Task: estimate the HSE06 hybrid DFT result for Ti3Ba3O8 (Cmcm).
Answer: formation energy -3.09 eV/atom

Task: estimate the HSE06 hybrid DFT result for MoSmO4Cl (C2/m).
Answer: formation energy -2.57 eV/atom

Task: estimate the r2SCAN meta-GGA result for Zn3AgBa2 (Cm).
Answer: volume 26.3 Å³/atom

Q: What does DFT (PBEsol) give for Hf15PtC8N8 (P1)?
A: The shear modulus is 167 GPa and the Young's modulus is 410 GPa.

Q: What does r²SCAN+U ΔSCF, scaled to measurement give for GdNa3I6 (C2)?
A: The estimated energy of Ce³⁺'s lowest 4f-5d absorption is 3.16 eV.

Task: estimate the r²SCAN+rVV10 result for RhAsPo (P213).
Answer: magnetic moment 0.00 μB/atom

Task: estimate the r²SCAN+D4 result for ScSbS3 (R3m).
Answer: density 3.83 g/cm³ and energy above competing phases 81 meV/atom

Task: estimate the r²SCAN+rVV10 result for Y2Ni4GaGe3 (P-4m2).
Answer: density 7.46 g/cm³, energy above competing phases -24 meV/atom, cohesive energy 5.09 eV/atom and states at Fermi level 0.54 per eV per atom

Task: estimate the r2SCAN meta-GGA result for carbon at an interstitial site in TaTiSi (Fddd).
Answer: binding energy of one added C atom -1.18 eV, volume that one added C atom takes up 5.3 Å³ and change of the cell's net moment with one C atom added 0.00 μB

Q: What does r²SCAN+rVV10 give for the (112) surface of Pb5Bi4 (C2/m)?
A: The work function is 4.04 eV.

Q: What does r²SCAN+rVV10 give for SrTh3As4 (Pmmm)?
A: The shear modulus is 50 GPa and the Young's modulus is 127 GPa.

Q: What does r2SCAN meta-GGA give for AgBa4 (P4/nbm)?
A: The volume is 54.1 Å³/atom.

Task: estimate the r²SCAN+rVV10 result for Sc2GeSe (I41/amd) (elements: metals) (remark: another defect is cheaper).
Answer: energy of the cheapest swap of two unlike atoms 7.99 eV

Q: What does a Pourbaix diagram (r²SCAN, with tabulated energies of ions and oxides) give for Al3BeHf2 (R-3m) (pH: 7)?
A: The driving force to decompose in water at pH 7 and 1.23 V is 8.43 eV per atom, the share of its atoms other than O and H that dissolve or leave as gas at pH 7 and 1.23 V is 0.00 % and the volume of the solids with oxygen that it turns into at pH 7 and 1.23 V, over its own is 1.8.

Q: What does r2SCAN meta-GGA give for GaAu3U2 (C2/c)?
A: The bulk modulus is 76 GPa.

Q: What does HSE06+D3 give for SnBi4S7 (P-3m1)?
A: The calculated least direct gap is 0.95 eV, the calculated band gap with spin-orbit coupling is 0.35 eV, the density is 6.65 g/cm³ and the energy above competing phases is 57 meV/atom.

Task: estimate the r²SCAN+D4 result for AlHS (Pnnm).
Answer: formation energy -0.69 eV/atom

Q: What does r²SCAN+rVV10 give for Ga3Tc(NO2)4(NO3)16 (I-4)?
A: The bulk modulus is 15 GPa.

Task: estimate the r2SCAN meta-GGA result for GaAg2TlSe4 (I-4).
Answer: bulk modulus 51 GPa

Q: What does vdW-DF3-opt2 give for Y3C (P-3m1)?
A: The magnetic moment is 0.00 μB/atom.

Task: estimate the r²SCAN+U+rVV10 result for the (001) surface of MnMoSeO6 (P21212).
Answer: surface energy 0.26 J/m2

Q: What does r2SCAN meta-GGA give for GaRbO2 (Pbca)?
A: The bulk modulus is 69 GPa.

Task: estimate the r2SCAN meta-GGA result for Mn6UGe6 (P6/mmm) (elements: metals).
Answer: energy of the cheapest swap of two unlike atoms 1.75 eV

Task: estimate the the study of a defect in DD-RSH-CAM (with r²SCAN's lattice and size correction) result for interstitial Mg in 2H-SiC (P63mc).
Answer: defect's donor level by DD-RSH-CAM, below the conduction-band bottom 0.31 eV and defect's deepest level by DD-RSH-CAM, from the nearer band edge 0.31 eV

Task: estimate the r2SCAN meta-GGA result for the CuSc2Si3(113) surface (Fmmm).
Answer: work function 4.21 eV

Q: What does r²SCAN+U give for Cu5Li2Si4O14 (P-1)?
A: The largest atomic moment is 0.73 μB, the magnetisation is 0.00 T and the lead of parallel spins over the best other order is -6 meV per magnetic atom.

Q: What does r²SCAN+rVV10 give for MnBi2Te4 (R-3m)?
A: The elongation of the equilibrium shape is 1, the flatness of the equilibrium shape is 2.95, the share of the equilibrium shape on its main form of face is 56 %, the mean surface energy of the equilibrium shape is 0.30 J/m², the formation energy of a 5 nm particle is -0.248 eV per atom and the sphericity of the equilibrium shape is 0.76.

Q: What does r2SCAN meta-GGA give for silicon at an interstitial site in hexagonal Pd2Ge (remark: with one Ge atom pushed out of its site)?
A: The volume that one added Si atom takes up is 17.7 Å³.

Q: What does r2SCAN meta-GGA give for the (001) surface of Sr7CaTa16O48 (Cm)?
A: The surface energy is 1.38 J/m2.

Q: What does r2SCAN meta-GGA give for the (100) surface of Zr6Sb2N (C2/m)?
A: The surface energy is 1.59 J/m2.

Task: estimate the r²SCAN+rVV10 result for In2Fe2S5 (P2/c).
Answer: shear modulus 17 GPa and Young's modulus 44 GPa

Q: What does HSE06 hybrid DFT give for CaGeB2O6 (R-3)?
A: The calculated least direct gap is 6.91 eV.